Crystal & Symmetry & System & Method & Remark & Volume [A^3/atom] & experimental value \\
\hline
TiRh3 & Pm-3m & +1.5% uniaxial strain along [001] & DFT (r2SCAN) & - & 14.0 & unstrained TiRh3 (Pm-3m): volume = 13.96 Å³/atom (diffraction) \\
Mg4IrCu & I422 & - & DFT (r2SCAN) & - & 18.0 & - \\
Mo3Ge2Si4 & C222 & - & SevenNet-l3i5 (machine-learned potential) & - & 14.3 & - \\
LuZn3InO6 & R3m & - & DFT (r2SCAN) & - & 13.0 & - \\
BeHg2ZnTe4 & R3m & ε_biax = +2.4% in the (10-10) plane & hybrid DFT (HSE06) & - & 31.2 & - \\
L12 HfPt3 & - & - & hybrid DFT (HSE06) & - & 15.9 & HfPt3 (P63/mmc): volume = 15.83 Å³/atom (diffraction) \\
VTiSiC3 & P3m1 & at 6 GPa & DFT (PBEsol) & - & 11.1 & - \\
tetragonal SiS2 & I-42d & -1.6% biaxial strain in the (110) plane & PET-OMAD-S+D3(BJ) (machine-learned potential) & - & 19.9 & unstrained SiS2 (I-42d): volume = 21.34 Å³/atom (diffraction) \\
LiTiPdTl & F-43m & - & AM05 & - & 15.9 & - \\
ordered Si0.5Ge0.5 & Fmmm & ε_biax = -1.5% in the (001) plane & AM05 & - & 22.4 & - \\
VFeRhPt & Pmmm & +1% strain applied along the [001] axis & DFT (PBEsol) & doubtful & 13.2 & - \\
cadmium indium sulfide & I-42m & - & DFT (r2SCAN) & - & 26.0 & CdIn2S4 (Fd-3m): volume = 22.48 Å³/atom (diffraction) \\